At the DFT (r2SCAN) level, SmPdTl [P-62m] shows a root mean square electron velocity on the Fermi surface of 0.41 ×10⁶ m/s, an Allen–Dynes logarithmically averaged phonon energy of 8.7 meV, a root-mean-square phonon energy ħω_2 weighted by electron–phonon coupling of 10 meV, an electron-phonon coupling constant λ times mean square phonon energy of 52 meV², a phonon energy at which the cumulative electron-phonon coupling λ(ω) reaches half its total of 9.1 meV and a phonon cutoff energy of 19 meV.
According to PBEsol + SOC, Li2IrSi3 [P63/mmc] has a root mean square electron velocity on the Fermi surface of 0.55 ×10⁶ m/s, a D(E_F) including both spins of 0.28 per eV per atom, a λ_e-ph of 0.50, a transport electron-phonon coupling constant of 0.51, a phonon energy ħω where cumulative λ_tr(ω) reaches λ_tr/2 of 25 meV and a phonon energy at which the cumulative resistivity at 77 K reaches 50% of its total of 19 meV. Experiment gives Li2IrSi3 (P63/mmc) an electron–phonon coupling constant of 0.52 (polycrystal, by McMillan's formula, McMillan formula from Tc = 3.7 K and calorimetric Debye temperature).
According to DFT (r2SCAN), Rh3Pb2Se2 [R-3m] has a root mean square electron velocity on the Fermi surface of 0.35 ×10⁶ m/s, an Allen–Dynes logarithmically averaged phonon energy of 9.8 meV, a root-mean-square phonon energy ħω_2 weighted by electron–phonon coupling of 14 meV, an electron-phonon coupling constant λ times mean square phonon energy of 87 meV², a phonon energy at which the cumulative electron-phonon coupling λ(ω) reaches half its total of 8.2 meV and a phonon cutoff energy of 33 meV.
According to DFT (r2SCAN), Ti5Ge3N [P63/mcm] has a root mean square electron velocity on the Fermi surface of 0.26 ×10⁶ m/s, an Allen–Dynes logarithmically averaged phonon energy of 23 meV, a root-mean-square phonon energy ħω_2 weighted by electron–phonon coupling of 29 meV, an electron-phonon coupling constant λ times mean square phonon energy of 310 meV², a phonon energy at which the cumulative electron-phonon coupling λ(ω) reaches half its total of 22 meV and a phonon cutoff energy of 81 meV.
At the DFT (r2SCAN) level, rock salt LaTe [Fm-3m] shows a root mean square electron velocity on the Fermi surface of 0.66 ×10⁶ m/s, an Allen–Dynes logarithmically averaged phonon energy of 8.4 meV, a root-mean-square phonon energy ħω_2 weighted by electron–phonon coupling of 10 meV, an electron-phonon coupling constant λ times mean square phonon energy of 49 meV², a phonon energy at which the cumulative electron-phonon coupling λ(ω) reaches half its total of 8.6 meV and a phonon cutoff energy of 18 meV.
According to DFT (r2SCAN), Sr3Al2Sn2 [Immm] has a root mean square electron velocity on the Fermi surface of 0.47 ×10⁶ m/s, an Allen–Dynes logarithmically averaged phonon energy of 14 meV, a root-mean-square phonon energy ħω_2 weighted by electron–phonon coupling of 16 meV, an electron-phonon coupling constant λ times mean square phonon energy of 95 meV², a phonon energy at which the cumulative electron-phonon coupling λ(ω) reaches half its total of 13 meV and a phonon cutoff energy of 49 meV.
According to DFT (r2SCAN), CaAu2Si2 [I4/mmm] has a root mean square electron velocity on the Fermi surface of 0.97 ×10⁶ m/s, an Allen–Dynes logarithmically averaged phonon energy of 13 meV, a root-mean-square phonon energy ħω_2 weighted by electron–phonon coupling of 21 meV, an electron-phonon coupling constant λ times mean square phonon energy of 170 meV², a phonon energy at which the cumulative electron-phonon coupling λ(ω) reaches half its total of 8.5 meV and a phonon cutoff energy of 56 meV.
According to DFT (r2SCAN), Ca2PdZn2 [Immm] has a root mean square electron velocity on the Fermi surface of 0.56 ×10⁶ m/s, an Allen–Dynes logarithmically averaged phonon energy of 11 meV, a root-mean-square phonon energy ħω_2 weighted by electron–phonon coupling of 15 meV, an electron-phonon coupling constant λ times mean square phonon energy of 91 meV², a phonon energy at which the cumulative electron-phonon coupling λ(ω) reaches half its total of 12 meV and a phonon cutoff energy of 28 meV.